DFT results

DFT-LDA run on Ga2Sn4BiAs (Aem2) (remark: doubtful: it includes the strain energy of another functional's geometry) finished: configurational energy (I4̄ ordering taken as zero) = 8.873 meV atom⁻¹
DFT (PBEsol) run on FeCo2Pt4Ni (P2/m), +1% biaxial strain in the (100) plane finished: maximum first-shell bond length around nickel = 2.698 Å, lattice strain perpendicular to the (100) planes = -0.938 %
DFT (PBEsol) run on tetragonal intermetallic MgY₂Cu₂ (P4/mbm, no. 127) finished: atomic volume = 20.8 A^3/atom [expt.: volume 21.76 Å³/atom (diffraction)]
DFT (PBEsol) run on orthorhombic ordered Cd₀.₆Hg₀.₄S (Imm2, no. 44) finished: atomic volume = 25.1 A^3/atom
HSE06+D3 run on hexagonal lutetium iodide (LuI₃) (P6₃/m, no. 176), +3.6% [0001]/[112̄0] shear strain finished: calculated lowest direct bandgap = 3.358 eV, hole eff. mass (directional harmonic avg.) = 0.469 mₑ, energy relative to the unstrained structure = 0.728 meV atom⁻¹, shear stress = 0.138 GPa [expt.: unstrained LuI3 (R-3): band gap 4.2 eV]
PBEsol+DMFT run on trigonal tantalum chromium aluminum carbide (Ta₃CrAl₂C₂) (P3m1, no. 156) finished: largest persistent d-electron local moment in the paramagnet = 0.340 Bohr magnetons, largest instantaneous d-shell moment m_inst = 1.974 Bohr magnetons, QP mass enhancement = 1.154
PET-OMAD-S (machine-learned potential) run on rhombohedral intermetallic La₄ZnAg₂Ga (R3m, no. 160), R3m-type order, 75% pairs of dissimilar atoms finished: formation enthalpy = -0.42 eV/atom
PBEsol+SOC run on In3AlSb4 (P2/m) finished: density of states N(E) averaged over approximately E_F ± 0.2 eV = 0.544 states/eV per atom